DFT results

With PET-OMat-S (machine-learned potential), we obtain for WMoO6 (Pmm2, #25) a volume of 14.3 Å³ per atom.
Calculations on Pt7PdGeSi7 (Pm) with DFT (PBE) (remark: doubtful: it includes the strain energy of another functional's geometry) yield an energy of formation of -0.59 eV per atom.
Calculations on hcp Mg (P63/mmc) with r2SCAN meta-GGA yield a volume of 22.4 Å³ per atom. When it is measured, the volume is 23.79 Å³/atom (diffraction).
Calculations on HfZrN2 (P4/nmm, #129) (+1% biaxial strain in the (001) plane) with SevenNet-0 (machine-learned potential) yield an energy relative to the unstrained cell of 3.335 meV/atom and a mean in-plane stress, positive in tension of 4.394 GPa.
With PBE+D3, we obtain for In2AlAs2Sb (Imm2) (+2% uniaxial strain along [001]) an energy relative to the unstrained cell of 1.685 meV/atom and a uniaxial stress, positive in tension of 0.981 GPa.
Calculations on Y2GaAlN4 (P2/m, #10) with PET-OMAD-S (machine-learned potential) yield an energy of formation of -1.18 eV per atom.
With PBE+D4, we obtain for an isolated sheet of Sb2Te3 a mean in-plane Young's modulus of the sheet of 59.43 N/m.
Calculations on GaSe (I4/mcm, #140) (-2.4% uniaxial strain along [110]) with DFT-LDA yield a volume of 21.0 Å³ per atom. Experimentally, unstrained GaSe (P63/mmc) has a volume of 24.24 Å³/atom (diffraction).
Calculations on an isolated sheet of HfSeTe (+2.4% biaxial strain in its plane) with HSE03 yield a calculated smallest direct gap of 1.287 eV.
Calculations on Cs2AgTiF6 (Fm-3m, #225) (at 3 GPa) with DFT (PBEsol) yield a lattice constant a of 8.687 Å, a density of 5.426 g/cm³, a mean distance to the nearest neighbour of 2.229 Å and a mean distance from the Ag site to its 6 nearest neighbours of 2.379 Å.
With DFT (PBEsol), we obtain for Pb2HfZrO6 (Fm-3m) a density of 9.228 g/cm³, a mean distance to the nearest neighbour of 2.228 Å, a lattice constant a of 8.250 Å and a mean distance from the Zr site to its 6 nearest neighbours of 2.072 Å.
With B3LYP, we obtain for In3As2Sb (I-4m2, #119) a calculated smallest direct gap of 0.456 eV.